Simulation summary

triiron silicide in Pm-3m; GGA-PBEsol; mean atomic volume 11.1 Å³/atom [experiment: Fe3Si (Fm-3m): volume = 11.34 Å³/atom (diffraction)]
full-Heusler LiIrGa2; MACE-MPA-0 (machine-learned potential); mean atomic volume 14.0 Å³/atom [experiment: volume = 13.53 Å³/atom (diffraction)]